Within PBE, the (10-10) surface of ScGaN2 [R-3m] (4.5 Å film) is found to have a calculated bandgap of 0.00 eV.
Within PBEsol, a (10-10) slab of 1T-nickel ditelluride (10.0 Å film) is found to have a mean density of states in a window of roughly ±0.2 eV centred on E<sub>F</sub> of 0.598 states/eV per atom.
A free-standing 2D crystal of SnSeS [P1, No. 1] (2 layers) was studied in LDA (remark: doubtful), where its electron affinity (EA) equals 5.66 eV.
Within PBE, the (11-20) surface of SnSi2Ge3 [P3m1] (4.1 Å film, hydrogen-capped) is found to have a surface energy referenced to the bulk and molecular H<sub>2</sub> of 0.220 J/m².
Within PBE, Cu<sub>3</sub>TaSe<sub>2</sub>S<sub>2</sub> [Cmm2, No. 35] is found to have an enthalpy of mixing ΔH<sub>mix</sub> from the P-43m end members Cu<sub>3</sub>TaS<sub>4</sub> and Cu<sub>3</sub>TaSe<sub>4</sub> of -3.059 meV/atom.
Within r2SCAN, the Cu<sub>Co</sub> defect (site 1 of 2) in orthorhombic dicobalt silicide (1 in 16) is found to have a substitution energy E<sub>sub</sub> of 0.48 eV.
The Va<sub>Si</sub><sup>0</sup> defect in Ge<sub>2</sub>SiN<sub>4</sub> [Cc, No. 9] (28-atom cell, from the pure elements) was studied in LDA (remark: doubtful: it includes the strain energy of another functional's geometry), where its formation enthalpy equals 10.77 eV.
Within r2SCAN, a (001) slab of body-centered cubic molybdenum (11.1 Å film) is found to have a workfunction of 3.81 eV. In experiments on the (001) surface of Mo (Im-3m), the work function is 4.5 eV (single crystal, (001) face, thermionic emission).
The Sb<sub>As</sub><sup>0</sup> defect (site 2 of 2) in ordered AlAs<sub>0.5</sub>Sb<sub>0.5</sub> [C222, No. 21] (24-atom cell, from the pure elements) was studied in PET-OMat-S (machine-learned potential), where its formation enthalpy equals 0.80 eV.
Within HSE06, MgO [Fm-3m] is found to have a calculated bandgap of 6.20 eV. In experiments on MgO (Fm-3m), the band gap is 7.8 eV (direct).
The (100) surface of rutile VO2 [P42/mnm] (6.8 Å film) was studied in PBEsol, where its γ<sub>surf</sub> equals 0.78 J/m².
Within PBE, ordered Sn<sub>0.25</sub>Ge<sub>0.75</sub>F<sub>2</sub> [C2, No. 5] (remark: doubtful: it includes the strain energy of another functional's geometry) is found to have an enthalpy of mixing ΔH<sub>mix</sub> from the P41212 end members SnF<sub>2</sub> and GeF<sub>2</sub> of -3.113 meV/atom.
NaLiCr<sub>2</sub>O<sub>4</sub> [P-1, No. 2] was studied in revPBE, where its calculated maximum gap around the Fermi energy equals 1.764 eV and its calculated HOMO-LUMO gap equals 1.764 eV.
A (110) slab of chalcopyrite silver gallium sulfide (4.1 Å film) was studied in HSE06+D3(BJ)-ATM, where its calculated bandgap equals 3.52 eV. When bulk AgGaS2 (I-42d) is measured, the band gap is 2.7 eV (77 K, photoluminescence excitation).
A (110) slab of Ni<sub>3</sub>Al<sub>4</sub> [C2/m, No. 12] (10.9 Å film) was studied in AM05, where its mean density of states in a window of roughly ±0.2 eV centred on E<sub>F</sub> equals 0.501 states/eV per atom.
Pd3PtS4 [Fmmm] was studied in MACE-MPA-0 (machine-learned potential), where its bulk elastic modulus equals 103 GPa.
Within r2SCAN, tungsten trioxide (WO<sub>3</sub>) [P-42<sub>1</sub>m, No. 113] is found to have a lattice parameter a of 7.564 Å and a unit-cell edge length c of 3.899 Å.
AgIr [P4/mmm, No. 123] was studied in LAK (remark: doubtful: the cell and its end members may not have kept one structure), where its alloy formation energy referenced to the Fm-3m phases of iridium and silver equals 462.4 meV/atom.
Within SevenNet-0+D3(BJ) (machine-learned potential), Li<sub>3</sub>PSe<sub>2</sub>S<sub>2</sub> [Fmm2, No. 42] is found to have an isotropic shear modulus μ (Hill approximation) of 5.90 GPa, a modulus of elasticity (Hill average) of 16.52 GPa, a maximum zone-centre phonon frequency ω<sub>max</sub> of the modelled cell of 451.4 cm-1, an enthalpy of mixing ΔH<sub>mix</sub> from the I-42m end members Li<sub>3</sub>PS<sub>4</sub> and Li<sub>3</sub>PSe<sub>4</sub> of 5.453 meV/atom, a Poisson's ratio (Voigt–Reuss–Hill average) of 0.399 and a longitudinal wave speed c<sub>L</sub> in a polycrystal of 3.533 km/s.
A (010) slab of ordered Sn<sub>0.5</sub>Ge<sub>0.5</sub>O<sub>2</sub> [Cmmm, No. 65] (13.3 Å film) was studied in vdW-DF2, where its E<sub>vac</sub> − E<sub>VBM</sub> equals 7.65 eV.
Within PBEsol, lithium disulfide (LiS) [P6<sub>3</sub>/mmc, No. 194] is found to have a mean atomic volume of 15.8 Å³/atom.
The O<sub>i</sub><sup>0</sup> defect in yavapaiite-type BaSnP<sub>2</sub>O<sub>8</sub> (36-atom cell) was studied in r2SCAN, where its calculated maximum gap around the Fermi energy equals 4.744 eV and its calculated HOMO-LUMO gap equals 4.744 eV. As measured, undoped BaSnP2O8 (C2/m) has an optical gap of 3.65 eV (UV absorption edge, UV-Vis absorption).
The Hf<sub>Sn</sub><sup>0</sup> defect in HfSnO<sub>4</sub> [I4<sub>1</sub>md, No. 109] (24-atom cell) was studied in HSE06@PBE, where its calculated maximum gap around the Fermi energy equals 4.429 eV and its calculated HOMO-LUMO gap equals 4.429 eV.
Within PBE0@PBE, a (11-20) slab of Mg<sub>2</sub>PBr [R3m, No. 160] (12.7 Å film) is found to have a calculated bandgap of 2.39 eV.
ZrSiGeO<sub>6</sub> [P2, No. 3] was studied in PBE (remark: doubtful), where its reciprocal of the direction-averaged inverse hole effective mass equals 2.681 m0.
A free-standing 2D crystal of ordered W<sub>0.5</sub>Mo<sub>0.5</sub>S<sub>2</sub> [Cm, No. 8] (1 layer) was studied in PET-OMat-S+D3(BJ) (machine-learned potential), where its cleavage energy E<sub>cl</sub> equals 0.49 J/m².
Within PBE, the (100) surface of C54 TiSi2 [Fddd] (7.1 Å film) is found to have a workfunction of 3.94 eV. In the lab, TiSi2 (Fddd) shows a work function of 4 eV (approximate mid-value of reported values).
yavapaiite-type BaMoP<sub>2</sub>O<sub>8</sub> was studied in PBEsol, where its average distance from P to its 4 nearest neighbors equals 1.546 Å.
Sn<sub>2</sub>GeSe<sub>6</sub> [C2/m, No. 12] was studied in PBE0@PBE, where its calculated maximum gap around the Fermi energy equals 1.147 eV and its calculated HOMO-LUMO gap equals 1.147 eV.
Within LDA, the S<sub>I</sub> defect in CsKHI [P4mm, No. 99] (1 in 8) is found to have a lattice parameter a of 4.512 Å, a unit-cell edge length c of 7.373 Å, an average distance from the dopant site to its 6 nearest neighbors of 3.118 Å and a volumetric strain based on volume per atom of -3.348 %.
The (0001) surface of α-quartz GeO2 [P3221] (9.5 Å film) was studied in GLLB-SC, where its calculated smallest valence-to-conduction band gap at the same k-point equals 6.561 eV. When bulk GeO2 (hexagonal, quartz type, P3121) is measured, the band gap is 6.6 eV.
InGaPAs [R3m] was studied in LDA, where its mean atomic volume equals 23.5 Å³/atom.